First-principles data

* δ′-Ti2N (space group I41/amd): DFT-r2SCAN volume 12.6 Å³/atom [measured: volume = 12.58 Å³/atom (diffraction)]
* Ta6GaC4 (space group Cmcm): DFT-r2SCAN shear modulus 147 GPa, Young's modulus 371 GPa
* MgSr2BaSi2O8 (space group No. 164): DFT-HSE06 computed band gap 6.66 eV
* ZnV2O4 (space group I41/a): r2SCAN+U (remark: without LO-TO splitting) highest zone-center phonon 679 cm-1
* scheelite-type sodium technetate(VII): r2SCAN, from the elastic constants longitudinal sound speed of a polycrystal 3.81 km/s, shear sound speed of a polycrystal 2.09 km/s, Debye temperature from the elastic constants 290 K
* TaGaBr8 (space group No. 63): DFT-r2SCAN magnetic moment 0.00 μB/atom
* TiSc2O5 (space group No. 36): a learned potential, quasi-harmonic to first order, on a structure that the potential relaxed and DFT didn't mean linear thermal expansion at 300 K by a learned potential 4.7 10⁻⁶/K, mean linear thermal expansion from 300 to 1000 K by a learned potential 6.1 10⁻⁶/K, mean Grüneisen parameter at 300 K by a learned potential 0.99, thermal pressure coefficient at 300 K by a learned potential 2.42 MPa/K, thermal expansion along a at 300 K by a learned potential 4.1 10⁻⁶/K, thermal expansion along b at 300 K by a learned potential 3.9 10⁻⁶/K
* Hf5ZnSb3 (space group P63/mcm): Ziman's formula (on r2SCAN's electron-phonon coupling, with PBEsol's spin-orbit correction) rise of the phonon-limited resistivity with temperature at 300 K in r2SCAN, with any correction for spin-orbit coupling 0.350 % per K
* SrK3 (space group No. 221): DFT-r2SCAN spin polarisation of the current, negative for the minority spin 0.00 %, lowest plasma frequency of any direction 4.06 eV, highest plasma frequency of any direction 4.06 eV, resistivity times mean free path 21.3 10⁻¹⁶ Ω m², resistivity times mean free path, along the best axis 21.3 10⁻¹⁶ Ω m², resistivity times mean free path, along the worst axis 21.3 10⁻¹⁶ Ω m²
* Ta2O5 (ditantalum pentoxide) (space group No. 59), (100)-oriented surface: DFT-r2SCAN surface energy 0.91 J/m2
* Mn7F16 (space group R-3): DFT-r2SCAN largest atomic moment 4.05 μB, magnetisation 0.00 T, lead of parallel spins over the best other order -7 meV per magnetic atom
* CuAlSeS (space group I212121), bands: hse06, direction: fastest, kelvin: 300, field: 100, length: 50, height: 0.93: ensemble Monte Carlo (on r2SCAN's valleys corrected by HSE06, with an input set by hand) (remark: with an input chosen by hand) maximum drift velocity of electrons 1.67 10⁷ cm/s, field at which electrons reach 90% of their maximum velocity 44 kV/cm, field at the electrons' peak velocity 65 kV/cm, fall of the electrons' velocity between the field of its maximum and twice that field 23 %, drift velocity of electrons at 100 kV/cm 1.47 10⁷ cm/s, mean energy of electrons at 100 kV/cm 0.518 eV
* InPO4 (indium orthophosphate) (space group No. 62): DFT-HSE06 formation energy -2.12 eV/atom
* Zr7N8 (space group No. 12): r2SCAN+rVV10 magnetic moment 0.00 μB/atom
* wolframite-type MgWO4 (space group P2/c): HSE06, on the structure from r2SCAN, of the electrons alone, at long wavelengths birefringence in HSE06 0.187, refractive index in HSE06 1.981 [measured: refractive index = 1.988 (at 633 nm, least principal value, prism coupler)]
* chalcopyrite copper aluminium disulphide (space group No. 122): DFT (LDA) rise of the highest Raman-active line for 1% of linear compression 19.5 cm⁻¹
* GaPd2Ca (space group No. 194): revTPSS formation energy -0.68 eV/atom
* Sc2HfO5 (space group Cmc21): DFT-HSE06 computed band gap 6.50 eV
* Al8Fe4Lu (space group No. 139): DFT-r2SCAN density 5.47 g/cm³, energy above competing phases -29 meV/atom, cohesive energy 4.36 eV/atom, states at Fermi level 0.45 per eV per atom
* Cd2MgO3 (space group No. 164), (01-12)-oriented surface: DFT-r2SCAN ionization potential 5.04 eV
* InZnAsTe (space group No. 160): HSEsol computed band gap 0.97 eV
* AlZn2AgTe4 (space group No. 121): strained cells' levels (r2SCAN, without spin-orbit coupling) holes' deformation potential 2.0 eV
* vanadium aluminium carbide MAX phase: DFT-r2SCAN ratio of the second-greatest to the greatest of the three principal plasma energies 1, share of sunlight that a flat surface absorbs 49 %, transmittance of daylight through a film 10 nm thick 26 %, plasmonic quality −ε1/ε2 at 633 nm 0.00, reflectance at 633 nm 41 %, contrast of the reflectance between polarisations at 633 nm 10 points
* IrCaF6 (space group No. 148): DFT-HSE06 computed least direct gap 2.20 eV